According to LDA, NiRh$_{2}$ScB (P4/mmm) has a DOS near E$_{F}$ (about ±0.2 eV) of 0.057 states/eV per atom.

According to PBEsol, osmium disilicide (Fm$\bar{3}$m) has a DOS near E$_{F}$ (about ±0.2 eV) of 0.649 states/eV per atom and an average Fermi velocity of 6.389 10⁵ m/s.

At the PBEsol level, VTaCN (Imm2) shows a DOS near E$_{F}$ (about ±0.2 eV) of 0.719 states/eV per atom, an average Fermi velocity of 2.466 10⁵ m/s, a shear modulus (VRH average) of 215.3 GPa, an aggregate Young's modulus Y (VRH) of 529.1 GPa, a Drude ħω_p (rms average over x, y and z) of 3.939 eV and a ρ × λ (directional average) of 9.450 10⁻¹⁶ Ω m².

At the HISS level, PdTa (P4/nmm) ((001) biaxial strain, ε = +1.5%) shows a DOS near E$_{F}$ (about ±0.2 eV) of 0.328 states/eV per atom, an average Fermi velocity of 6.505 10⁵ m/s, a strain energy of 7.530 meV atom⁻¹ and a direction-averaged in-plane stress σ$_{ip}$ (positive for tension) of 4.917 GPa.

According to LDA, V4CoZn intermetallic (P4/mmm, tetragonal) has a DOS near E$_{F}$ (about ±0.2 eV) of 1.195 states/eV per atom.

At the r2SCAN level, RuPtO4 (Cmmm) (+2.4% biaxial strain in the (001) plane) shows a DOS near E$_{F}$ (about ±0.2 eV) of 0.589 states/eV per atom, a strain energy of 15.39 meV atom⁻¹ and a direction-averaged in-plane stress σ$_{ip}$ (positive for tension) of 9.239 GPa.

According to revTPSS, HfPdNi2Ge2 (P4mm) (+3% biaxial strain in the (001) plane, other dimensions held) has a DOS near E$_{F}$ (about ±0.2 eV) of 1.007 states/eV per atom.

At the HSE06 level, Ga$_{3}$AuCa$_{2}$ (Cm) (-2.4% [001] uniaxial strain, lateral dimensions fixed) shows a DOS near E$_{F}$ (about ±0.2 eV) of 0.291 states/eV per atom, a strain energy of 3.741 meV atom⁻¹ and a σ (uniaxial, tension positive) of -2.474 GPa.

At the BEEF-vdW level, ScAgZnAl (F-43m) (on the lattice of ScCuZnAl) shows a DOS near E$_{F}$ (about ±0.2 eV) of 0.289 states/eV per atom, an average Fermi velocity of 7.972 10⁵ m/s, a Drude ħω_p (rms average over x, y and z) of 5.671 eV and a ρ × λ (directional average) of 12.19 10⁻¹⁶ Ω m².

According to PBEsol, GaAgSc (P$\bar{6}$m2) has a DOS near E$_{F}$ (about ±0.2 eV) of 0.712 states/eV per atom, an average Fermi velocity of 4.306 10⁵ m/s, a shear modulus (VRH average) of 51.11 GPa, an aggregate Young's modulus Y (VRH) of 130.2 GPa, an elastic modulus C$_{11}$ of 198.1 GPa and an elastic modulus C$_{12}$ of 76.60 GPa.

According to WC, Mo$_{5}$Ta (P2/m) (+2% [100] uniaxial strain, lateral dimensions fixed) has a DOS near E$_{F}$ (about ±0.2 eV) of 0.516 states/eV per atom, a strain energy of 8.030 meV atom⁻¹ and a σ (uniaxial, tension positive) of 7.845 GPa.

At the LDA level, Ga$_{3}$InPSb$_{3}$ (P3m1) (lattice parameters set to InGa$_{3}$PAs$_{3}$ values) shows a DOS near E$_{F}$ (about ±0.2 eV) of 0.132 states/eV per atom.

At the AM05 level, AuAgSc (I4mm) shows a DOS near E$_{F}$ (about ±0.2 eV) of 0.368 states/eV per atom and an average Fermi velocity of 5.409 10⁵ m/s.

According to rSCAN, NbAuAl (I4mm) has a DOS near E$_{F}$ (about ±0.2 eV) of 0.552 states/eV per atom and an average Fermi velocity of 3.943 10⁵ m/s.

At the WC level, NiPtBi2 (P-3m1) shows a DOS near E$_{F}$ (about ±0.2 eV) of 0.560 states/eV per atom and an average Fermi velocity of 7.315 10⁵ m/s.

At the PBEsol level, Cu$_{2}$CoCaO$_{4}$ (P4/mmm) shows a DOS near E$_{F}$ (about ±0.2 eV) of 0.713 states/eV per atom, a spin polarization near the Fermi level of -80.70 %, a shear modulus (VRH average) of 39.19 GPa, an aggregate Young's modulus Y (VRH) of 104.3 GPa, an elastic modulus C$_{11}$ of 358.6 GPa and an elastic modulus C$_{12}$ of 171.8 GPa.

According to HISS+SOC, Ga2Al (C2/m) has a DOS near E$_{F}$ (about ±0.2 eV) of 0.274 states/eV per atom and an average Fermi velocity of 14.86 10⁵ m/s.

According to r2SCAN, Sn$_{2}$As$_{2}$Te$_{5}$ (Cm) (remark: doubtful) has a DOS near E$_{F}$ (about ±0.2 eV) of 0.179 states/eV per atom.

At the LDA level, C54 TiGe2 (Fddd) (-1.5% uniaxial strain along [001]) shows a DOS near E$_{F}$ (about ±0.2 eV) of 0.356 states/eV per atom, a strain energy of 3.106 meV atom⁻¹ and a σ (uniaxial, tension positive) of -4.886 GPa.

At the r2SCAN level, AlCoMn (P4/nmm) shows a DOS near E$_{F}$ (about ±0.2 eV) of 0.645 states/eV per atom, a spin polarization near the Fermi level of -17.07 % and a largest single-site spin moment (m$_{max}$) of 1.648 Bohr magnetons.

At the SCAN level, HfNiBi (F-43m) shows a DOS near E$_{F}$ (about ±0.2 eV) of 0.579 states/eV per atom and an average Fermi velocity of 5.103 10⁵ m/s.

According to r2SCAN, AgCd$_{5}$ (P$\bar{6}$m2) (remark: doubtful) has a DOS near E$_{F}$ (about ±0.2 eV) of 0.193 states/eV per atom.

At the LDA (VWN) level, Al$_{2}$AgNiRu (I4mm) (+2.25% (001) biaxial strain, out-of-plane dimension fixed) shows a DOS near E$_{F}$ (about ±0.2 eV) of 0.411 states/eV per atom.

At the HISS level, Cu5In (P-62m) shows a DOS near E$_{F}$ (about ±0.2 eV) of 0.221 states/eV per atom.

According to LDA (VWN), L12 PtFe$_{3}$ ((110) biaxial strain, ε = -2.4%) has a DOS near E$_{F}$ (about ±0.2 eV) of 1.193 states/eV per atom, an average Fermi velocity of 2.896 10⁵ m/s, a spin polarization near the Fermi level of -45.85 % and a largest single-site spin moment (m$_{max}$) of 2.657 Bohr magnetons. In experiments on unstrained PtFe3 (Pm-3m), the ordered moment is 2.7 μB (for Fe).

At the r²SCAN+SOC level, B20 AlPt (P2$_{1}$3) shows a DOS near E$_{F}$ (about ±0.2 eV) of 0.191 states/eV per atom.

At the PBEsol level, CuPdS$_{2}$ (Pmna) (lattice parameters set to PtCuS$_{2}$ values) shows a DOS near E$_{F}$ (about ±0.2 eV) of 0.278 states/eV per atom.

At the HSE06 level, SrHfPt2 (P4/mmm) shows a DOS near E$_{F}$ (about ±0.2 eV) of 0.416 states/eV per atom, an average Fermi velocity of 5.756 10⁵ m/s, a shear modulus (VRH average) of 40.97 GPa, an aggregate Young's modulus Y (VRH) of 107.6 GPa, an elastic modulus C$_{11}$ of 166.4 GPa and an elastic modulus C$_{12}$ of 72.81 GPa.

At the r²SCAN+SOC level, InAu$_{4}$Y (Cmmm) shows a DOS near E$_{F}$ (about ±0.2 eV) of 0.336 states/eV per atom.

According to r²SCAN+rVV10, tetragonal BaPdAlSi2 (No. 119) (keeping the CaPdAlSi2 lattice) has a DOS near E$_{F}$ (about ±0.2 eV) of 0.238 states/eV per atom.

At the PBEsol level, Y$_{3}$C (R$\bar{3}$m) shows a DOS near E$_{F}$ (about ±0.2 eV) of 1.073 states/eV per atom, an average Fermi velocity of 1.930 10⁵ m/s, a Drude ħω_p (rms average over x, y and z) of 2.492 eV, an unscreened plasma energy in the basal plane of 2.418 eV, a ħω_p,c of 2.634 eV and a ρ × λ (directional average) of 18.58 10⁻¹⁶ Ω m².

According to LDA, Co$_{2}$HfB$_{2}$ (I4/mmm) has a DOS near E$_{F}$ (about ±0.2 eV) of 0.375 states/eV per atom.